MgAl2B2O7 in R32 / N12 / mean atomic volume 11.6 Å^3/atom
L12 PtNi3 in Pm-3m, -2% biaxial strain in the (110) plane / WC / magnetization M 0.55 μB per atom; vs experiment: unstrained PtNi3 (Cu3Au type (L1_2), ordered, Pm-3m): saturation moment per atom = 0.38 μB (annealed, ordered; extrapolated to 0 K)
Fe2Co3Si in P-3m1 / optB88-vdW / magnetization M 1.60 μB per atom
GeSbTe3 in R3m, -0.8% uniaxial strain along [1-100] / r2SCAN+rVV10 / wavenumber of the lowest-lying optical phonon at the Brillouin zone centre (negative if imaginary) 40.20 cm-1
CsH2I in Pmmn / r2SCAN+D3(BJ) / mean atomic volume 30.6 Å^3/atom
RuZnGa2 in P4/mmm / PBEsol+DMFT / calculated E_gap 0.00 eV
TiRh5 in Cmmm, -2% uniaxial strain along [001] / PET-MAD-S 1.6 (machine-learned potential) / mean atomic volume 13.9 Å^3/atom
BaTe3 (barium tritelluride) in C2/m / PET-OMat-S (machine-learned potential) (remark: doubtful: the cell is unstable against strain in DFT) / VRH shear modulus G 12.39 GPa / VRH Young's modulus 31.73 GPa / ν_VRH 0.281 / longitudinal wave velocity of the polycrystalline aggregate 2.698 km s⁻¹ / polycrystalline transverse sound velocity 1.490 km s⁻¹ / θD from the mean sound velocity 146.2 K
gamma′-TiCo3 / r2SCAN (remark: doubtful) / D(E) averaged from about 0.2 eV below to about 0.2 eV above EF 0.817 states/eV per atom / average vF 2.819 10⁵ m/s / spin polarization near the Fermi level -92.64 % / largest on-site spin moment 1.286 μB
ZrPt in Pmma / PET-OMat-S (machine-learned potential) / mean atomic volume 18.4 Å^3/atom; vs experiment: ZrPt (Pm-3m): volume = 18.13 Å³/atom (diffraction)
ordered AlSb0.25P0.75 in P21 / HSE06 / mean atomic volume 20.5 Å^3/atom
Co7Ag in Fm-3m, on the lattice of Co7Cu / r2SCAN / calculated E_gap 0.00 eV
γ-CuTi-type TiAg, +2.4% shear strain between [100] and [001] / revTPSS / calculated E_gap 0.00 eV
HfTi3C2N2 in P4/mmm / SevenNet-0 (machine-learned potential) / enthalpy of formation -1.35 eV atom⁻¹
CoCN2 in P63/mmc, -1% biaxial strain in the (0001) plane / HSE06 / wavenumber of the lowest-lying optical phonon at the Brillouin zone centre (negative if imaginary) 79.74 cm-1
Ga3AlPAs3 in Amm2, -0.75% biaxial strain in the (001) plane / r2SCAN (remark: without LO-TO splitting) / highest Γ-point phonon frequency 386 cm-1
Cs4CuBr3 in Cmmm / r2SCAN (remark: doubtful) / hole effective mass (harmonic mean over directions) 2.613 m₀
TeAsCl in P63mc / LDA / enthalpy of formation -0.43 eV atom⁻¹
MgNb2Rh3 in P4/mmm / HSE06 / incompressibility 178 GPa
Li3PO4 (lithium phosphate) in P-43m / LAK / calculated lowest direct band-gap energy E_dir 5.926 eV; vs experiment: Li3PO4 (γ, Pnma): band gap = 8.0 eV (single crystal)
tetragonal zirconium dioxide, +2% biaxial strain in the (100) plane, other dimensions held / DD-r2SCANH / calculated lowest direct band-gap energy E_dir 6.217 eV; vs experiment: ZrO2 (tetragonal, P42/nmc): smallest direct gap = 5.87 eV (film, nanostructure, 5 nm layers in Al2O3 nanolaminate, Al2O3 absorption subtracted, optical transmission and reflection)
ordered Sc0.5Al0.5N in P3m1, at 2.5 GPa / evGW0@r2SCAN / calculated E_gap 4.59 eV
B2NP in R3m, +1.5% biaxial strain in the (10-10) plane / r2SCAN / mean atomic volume 9.0 Å^3/atom
VCuPd2 in P4/mmm / vdW-DF3-opt2 (remark: doubtful: the cell and its end members may not have kept one structure) / E_mix (ref. VCu3 and VPd3, both P4/mmm) -73.29 meV per atom